Computed values

Compound & Space group & experiment & Method & E$_{form}$ [eV/atom] \\
\hline
L10 AuCu & P4/mmm, No. 123 & formation enthalpy = -18 kJ/mol (at 320 K, by liquid tin solution calorimetry) & PBE & -0.05 \\
wurtzite ZnSe & P6$_{3}$mc, No. 186 & ZnSe (F-43m): formation enthalpy = -163 kJ/mol, or -0.8447 eV/atom (298 K) & LDA & -0.57 \\